DFT results

formula; symmetry; case; method; remark; result; measured
Ca2CdI6; P-31m; Va(Ca) (q = 0), cell size N_atoms = 27; r²SCAN+D3(BJ); -; "theoretical widest gap near the Fermi level 1.935 eV; theoretical gap between filled and empty levels 0.588 eV"; -
CuH4O4P2; P21/c; -; HSE06+D3(BJ); doubtful; theoretical widest gap near the Fermi level 4.201 eV; -
ZrS2 (zirconium disulphide); P63mc; -; PBE0; -; "theoretical widest gap near the Fermi level 2.443 eV; theoretical gap between filled and empty levels 2.443 eV"; ZrS2 (1T, P-3m1): band gap = 1.7 eV
As2Ba3P; P-62m; H(i) (q = 0), cell size N_atoms = 36; rev-vdW-DF2; -; "theoretical widest gap near the Fermi level 0.289 eV; theoretical gap between filled and empty levels 0.000 eV"; -
Al2B3N5; I-4m2; Ga(B) (site 2 of 2), 16.7% Ga doping; PBE0; -; "theoretical widest gap near the Fermi level 4.721 eV; theoretical gap between filled and empty levels 4.721 eV"; -
Mg2S7SeZn6; Pm; As(S) (site 1 of 7), 1/14 substitution; DFT-HSE06; doubtful: the moment doesn't fit the electron count, so bands are partly filled on this k-mesh; "theoretical widest gap near the Fermi level 1.556 eV; theoretical gap between filled and empty levels 0.000 eV; net spin moment of the cell 0.500 μB; largest spin moment on one atom 0.177 μB"; -
orthorhombic strontium zirconium trioxide; Pnma; Pb(Zr), 1/8 substitution; BEEF-vdW; -; "theoretical widest gap near the Fermi level 2.859 eV; theoretical gap between filled and empty levels 2.859 eV"; -
Pb2CdS3; P-3m1; -; AM05; -; "theoretical widest gap near the Fermi level 0.735 eV; theoretical gap between filled and empty levels 0.735 eV"; -
M-type LuTaO4; C2/c; Mn substituting for Ta, 1 in 4; TPSS; -; "theoretical widest gap near the Fermi level 1.207 eV; theoretical gap between filled and empty levels 1.207 eV"; -
MgPbSSe; P-6m2; S(Se) (q = 0), cell size N_atoms = 32; rVV10; -; "theoretical widest gap near the Fermi level 0.764 eV; theoretical gap between filled and empty levels 0.764 eV"; -
SnGe2Si2; P-1; -; DFT-HSE06; -; "theoretical widest gap near the Fermi level 0.769 eV; theoretical gap between filled and empty levels 0.769 eV"; -
CdMgSe3Zn; Cm; Cu(Zn), 1/6 substitution; DFT-HSE06; -; "theoretical widest gap near the Fermi level 1.314 eV; theoretical gap between filled and empty levels 0.787 eV; net spin moment of the cell 1 μB; largest spin moment on one atom 0.484 μB"; -
HgS (mercury(II) sulfide); Pmn21; Cd(Hg) (4-fold site), 1/12 substitution; ωB97X; -; "theoretical widest gap near the Fermi level 5.565 eV; theoretical gap between filled and empty levels 5.565 eV"; undoped HgS (P3121): band gap = 2.1 eV (red form)
t-hafnium(IV) oxide; -; Bi(Hf), 1/16 substitution; DFT-HSE06; -; "theoretical widest gap near the Fermi level 3.671 eV; theoretical gap between filled and empty levels 1.125 eV; net spin moment of the cell 1 μB; largest spin moment on one atom 0.169 μB"; undoped HfO2 (monoclinic, P21/c): band gap = 5.7 eV
MgO6Sn3Zn2; Cm; Va(Sn) (q = 0) (site 3 of 3), cell size N_atoms = 24; HSE06+D3(BJ); -; "theoretical widest gap near the Fermi level 1.873 eV; theoretical gap between filled and empty levels 1.044 eV"; -
BaCoO7P2; P-1; Sn(P) (site 2 of 2), 1/8 substitution; DFT-HSE06; -; "theoretical widest gap near the Fermi level 2.035 eV; theoretical gap between filled and empty levels 2.035 eV; net spin moment of the cell 13 μB; largest spin moment on one atom 3.044 μB"; -
Cd4Hg2S5Te; C222; -; DFT-HSE06; -; "theoretical widest gap near the Fermi level 1.279 eV; theoretical gap between filled and empty levels 1.279 eV"; -
HfMgO7Ti2; C2; Cl(O) (site 1 of 4), 1/21 substitution; DFT-HSE06; -; "theoretical widest gap near the Fermi level 3.182 eV; theoretical gap between filled and empty levels 2.051 eV; net spin moment of the cell 1 μB; largest spin moment on one atom 0.675 μB"; -
Ga3Al2B3P8; P222; neutral B vacancy (site 3 of 3), 32-atom cell; DFT-r2SCAN; -; "theoretical widest gap near the Fermi level 0.360 eV; theoretical gap between filled and empty levels 0.000 eV"; -
HfO8Sn3; Immm; -; DD-r²SCANH; -; "theoretical widest gap near the Fermi level 4.620 eV; theoretical gap between filled and empty levels 4.620 eV"; -
NiAs-type magnesium telluride; -; Ti(Mg), 1/36 substitution; ωB97X; doubtful; "theoretical widest gap near the Fermi level 5.394 eV; theoretical gap between filled and empty levels 5.394 eV"; undoped MgTe (F-43m): band gap = 3.6 eV
CaMg2O7Ti2; Imm2; Na(Ca), 1/4 substitution; SOGGA11; -; "theoretical widest gap near the Fermi level 2.758 eV; theoretical gap between filled and empty levels 0.000 eV"; -
magnesium metasilicate post-perovskite; -; In(Si), 1/12 substitution; DFT-r2SCAN; -; "theoretical widest gap near the Fermi level 5.377 eV; theoretical gap between filled and empty levels 0.000 eV"; undoped MgSiO3 (enstatite, Pbca): band gap = 8.8 eV (300 K, normal-incidence specular reflectance)
Fr2PtH2; I4/mmm; Co substituting for Pt, 1 in 5; HISS; doubtful: the moment doesn't fit the electron count, so bands are partly filled on this k-mesh; "theoretical widest gap near the Fermi level 2.098 eV; theoretical gap between filled and empty levels 0.000 eV; net spin moment of the cell 2 μB; largest spin moment on one atom 1.488 μB"; -
C2N4Si; Pn-3m; -; r²SCAN+rVV10; -; "theoretical widest gap near the Fermi level 4.800 eV; theoretical gap between filled and empty levels 4.800 eV"; -
Al3As3Ga5P5; P1; F(i) (q = 0), cell size N_atoms = 32; DFT (LDA); -; "theoretical widest gap near the Fermi level 0.468 eV; theoretical gap between filled and empty levels 0.000 eV"; -
chalcopyrite-type CuN2P; -; Ge(N), 25% Ge doping; DFT-r2SCAN; -; "theoretical widest gap near the Fermi level 1.138 eV; theoretical gap between filled and empty levels 0.000 eV"; -
Br6CdNa2Sn; R3; Br(Na) (q = 0) (site 1 of 2), cell size N_atoms = 30; DFT-HSE06; -; "theoretical widest gap near the Fermi level 2.386 eV; theoretical gap between filled and empty levels 2.386 eV"; -
Pb8S4Se3Te; P-1; Va(Se) (q = 0) (site 2 of 2), cell size N_atoms = 32; DFT-r2SCAN; -; "theoretical widest gap near the Fermi level 0.323 eV; theoretical gap between filled and empty levels 0.323 eV"; -
FeSi-type ruthenium monosilicide; -; -; HSE12s; -; "theoretical widest gap near the Fermi level 0.768 eV; theoretical gap between filled and empty levels 0.768 eV"; band gap = 0.26 eV (electrical transport)
MoO6TeZn; P21212; vanadium substituting for molybdenum, 1/4 substitution; r²SCAN+D3(BJ); -; "theoretical widest gap near the Fermi level 2.513 eV; theoretical gap between filled and empty levels 0.441 eV"; -
B4GaP4Sb; I-4; H(i) (q = 0), cell size N_atoms = 30; N12; -; "theoretical widest gap near the Fermi level 0.644 eV; theoretical gap between filled and empty levels 0.000 eV"; -